r²SCAN gives CrIr (P4/mmm, #123) an a of 2.652 Å, a lattice parameter c of 3.664 Å, a volumetric mass density of 15.74 g/cm³, an average nearest-neighbor distance of 2.622 Å and an average distance between Ir and its 12 nearest neighbours of 2.632 Å.

r²SCAN gives Ag$_{2}$VPO$_{6}$ (C2/m, #12) an a of 12.33 Å, a b lattice parameter of 6.251 Å, a lattice parameter c of 6.332 Å, a volumetric mass density of 5.356 g/cm³, an average nearest-neighbor distance of 1.711 Å and a cell angle beta (conventional cell) of 90.40 deg. As measured, Ag2VPO6 (C2/m) has a = 12.431, b = 6.298, c = 6.3 Å (single crystal, single-crystal X-ray diffraction, on the paper's own axes).

r²SCAN predicts that InAu$_{2}$Sb (Pm, #6) has an a of 4.154 Å, a b lattice parameter of 3.928 Å, a lattice parameter c of 5.578 Å, a volumetric mass density of 11.83 g/cm³, an average nearest-neighbor distance of 2.803 Å and a cell angle beta (conventional cell) of 103.4 deg.

r²SCAN predicts that chalcopyrite silver aluminum selenide has an a of 6.003 Å, a lattice parameter c of 10.93 Å, a volumetric mass density of 4.938 g/cm³, an average nearest-neighbor distance of 2.464 Å and a shortest interatomic distance involving Ag of 2.664 Å. In experiments on it, a = 5.968 Å and the density is 5.07 g/cm³ (chalcopyrite, X-ray).

GGA-PBEsol gives Ca$_{2}$CoPtN (P4/mmm, #123) an a of 4.936 Å, a lattice parameter c of 3.446 Å, a volumetric mass density of 6.887 g/cm³ and an average nearest-neighbor distance of 2.278 Å.

HSE gives MgLiCuSnS$_{4}$ (I$\bar{4}$, #82) ((001)-plane biaxial strain: +1%) an a of 5.621 Å, a lattice parameter c of 10.93 Å, a volumetric mass density of 3.286 g/cm³, an average nearest-neighbor distance of 2.379 Å, a shortest Cu–X distance (X in the first shell) of 2.346 Å and a maximum first-shell bond length around copper of 2.346 Å.

r²SCAN predicts that NiAs-type titanium monosulfide has an a of 3.267 Å, a lattice parameter c of 6.417 Å, a volumetric mass density of 4.476 g/cm³, an average nearest-neighbor distance of 2.476 Å and an average distance between Ti and its 6 nearest neighbours of 2.476 Å. As measured, it has a = 3.299, c = 6.38 Å (NiAs type) and a density of 4.46 g/cm³.

r²SCAN gives ordered AlP$_{0.5}$Sb$_{0.5}$ (R3m, #160) an a of 4.113 Å, a lattice parameter c of 20.27 Å, a volumetric mass density of 3.467 g/cm³, an average nearest-neighbor distance of 2.452 Å, a shortest Sb–X distance (X in the first shell) of 2.592 Å and a maximum first-shell bond length around antimony of 2.662 Å.